formula	space group	system	theory	remark	calculated band gap [eV]	experiment
Ba2Cu3AgO4	C2/m	+1% uniaxial strain along [010]	DD-RSH-CAM+SOC	-	3.61	-
MgSO4	Cmcm	-	evGW0@r2SCAN	-	9.65	-
TiSiC2	R3m	-1% (0001) biaxial strain	HISS	-	1.99	-
TiSe	P-6m2	-	HISS+SOC	-	0.00	-
F	I4/m	external pressure of 2 GPa	r2SCAN+D3(BJ)	doubtful	3.85	-
Sr2PbO4	I4/mmm	lattice parameters set to Sr2GeO4 values	RS-DDH	-	3.69	unstrained Sr2PbO4 (orthorhombic Pbam): band gap = 1.75 eV (powder, 300 K, UV-Vis diffuse reflectance)
CuTl3P2Te2	P-4m2	on the lattice of CuIn3P2Te2	MS2	-	0.00	-
Cd6S3SeTe2	P3m1	-	r2SCAN+rVV10	-	0.29	-
CsCuS	P63/mmc	-	HSE06	-	1.38	-
BaAgO2	Cmcm	-	HSE06	doubtful: the run may have ended in a false, metastable or unconverged electronic or spin state	0.00	-
Pb6S5	C2/m	+2% (001) biaxial strain	mBEEF	-	0.00	-
Pb4CdSe5	R-3m	-	r²SCAN	-	0.76	-
CdHgS2	I-42d	-	GW (G0W0@HSE06)	-	1.34	-
Ba2LaTaSe6	R-3	-	HSE06	-	1.38	-
WCu3	Pm-3m	-	HSE06	-	0.00	-
TlI	Fm-3m	on the lattice of TlAt	PBEsol	-	1.92	unstrained TlI (Cmcm): band gap = 2.8 eV